DFT results

Q: What does PBE give for the (100) surface of Mg2CaSn2S5 (I4/mmm) (6.0 Å film)?
A: The calculated band gap is 0.00 eV.

Measurements on bulk CaB6 (cubic hexaboride, Pm-3m) find a band gap of 1.15 eV (single crystal, ARPES combined with RIXS and x-ray absorption).
Q: What does LDA give for the (110) surface of CaB6 (Pm-3m) (8.8 Å film)?
A: The calculated band gap is 0.00 eV.

Q: What does WC give for a film, in (111) orientation, of Au (thickness ~12 Å, Ni replacing the outermost Au atoms)?
A: The calculated band gap is 0.00 eV.

Q: What does PBEsol give for the (100) facet of NbVO4 (#44) (7.9 Å slab)?
A: The calculated band gap is 0.00 eV.

Experimentally, Mg0.5Zn0.5O (alloy) has a band gap of 4.5 eV (film).
Task: estimate the PBE0@PBE result for the (11-20) facet of ZnMgO2 (#166) (7.5 Å slab).
Answer: calculated band gap 3.34 eV

Q: What does HSE06@PBE give for BaGa2As2 (P21/c)?
A: The calculated band gap is 1.77 eV.

Task: estimate the HSE06@PBE result for ZnHgCdMgTe4 (#5).
Answer: calculated band gap 1.40 eV

Q: What does HSE06@PBE give for AgLiCl2 (#123)?
A: The calculated band gap is 2.82 eV.

Q: What does HSE03 give for SnHfO4 (#141)?
A: The calculated band gap is 3.76 eV.

Q: What does PBEsol give for the (100) facet of Al3PAs2 (#119) (5.9 Å slab)?
A: The calculated band gap is 0.24 eV.

Measurements on InAs0.50Sb0.50 (alloy, zinc blende, F-43m) find a band gap of 0.11 eV (film, 5 K, magneto-infrared transmission).
Q: What does RPBE give for the (11-20) facet of CuPt-ordered In2AsSb (4.5 Å slab)?
A: The calculated band gap is 1.36 eV.

Q: What does PBE0@PBE give for the (010) facet of Ga3P2As (#8) (11.7 Å slab)?
A: The calculated band gap is 2.34 eV.

Task: estimate the PBEsol result for the (100) surface of Ti2SiGe (C2/m) (11.1 Å film).
Answer: calculated band gap 0.00 eV

Task: estimate the r2SCAN result for WMg3O6 (#14).
Answer: calculated band gap 3.59 eV

Task: estimate the PBE result for the (001) surface of GaAl2 (I4/mmm) (11.7 Å film).
Answer: calculated band gap 0.00 eV

Task: estimate the PBE result for the (11-20) surface of ZnSiN2 (R3m) (7.7 Å film).
Answer: calculated band gap 1.19 eV

Measurements on Hg2GeSe4 (I-4) find a band gap of 1.17 eV (powder, UV-vis diffuse reflectance).
Q: What does PBE give for Hg2GeSe4 (#5)?
A: The calculated band gap is 0.41 eV.

Task: estimate the PBE result for GeSi3 (#160).
Answer: calculated band gap 0.56 eV

Q: What does PBE give for the (11-20) facet of Sn2STe (#166) (8.5 Å slab)?
A: The calculated band gap is 0.89 eV.

Q: What does HSE06@PBE give for the (010) facet of LaSbO4 (#60) (12.9 Å slab)?
A: The calculated band gap is 4.41 eV.

Experiment gives SnS2 (P-3m1) a band gap of 2.27 eV (monolayer).
Q: What does HSE06@PBE give for an ultrathin sheet of 2H-SnS2 (1 monolayer)?
A: The calculated band gap is 2.37 eV.

When GaAlO3 (alloy, R-3c) is measured, the band gap is 6.45 eV (film, XPS energy-loss onset).
Q: What does PBE+D4 give for the (11-20) facet of GaAlO3 (#161) (9.7 Å slab)?
A: The calculated band gap is 2.43 eV.

Task: estimate the HSE06@PBE result for the (11-20) facet of HgCdS2 (#156) (8.4 Å slab).
Answer: calculated band gap 2.15 eV

Q: What does HSE06@PBE give for SnGeSiN4 (#11)?
A: The calculated band gap is 2.86 eV.

As measured, TiZrO4 (alloy, Pbcn) has a band gap of 3.65 eV (diffuse reflectance at room temperature).
Task: estimate the PBE+U result for TiZrO4 (#31).
Answer: calculated band gap 3.44 eV

Task: estimate the r2SCAN result for the (100) facet of In3AsSb2 (#119) (4.5 Å slab).
Answer: calculated band gap 1.12 eV

Q: What does PBEsol give for the (100) facet of CoMnF4 (#65) (10.1 Å slab) (remark: not the ground state)?
A: The calculated band gap is 0.00 eV.

When Bi2Mg3 (amorphous) is measured, the optical gap is 0.42 eV (film, annealed at 200 K, 40.4 at.% Bi, optical absorption).
Q: What does PBE give for the (11-20) facet of alpha-Bi2Mg3 (4.7 Å slab)?
A: The calculated band gap is 1.03 eV.

Q: What does PBE0@PBE give for AlGa5N6 (#157)?
A: The calculated band gap is 4.23 eV.

Q: What does PBE give for SnRb2I6 (#225)?
A: The calculated band gap is 0.00 eV.

Q: What does vdW-DF-C09 give for NaO3Cl (#11)?
A: The calculated band gap is 4.55 eV.

Task: estimate the rSCAN result for the (001) facet of NaH (#225) (16.8 Å slab).
Answer: calculated band gap 3.69 eV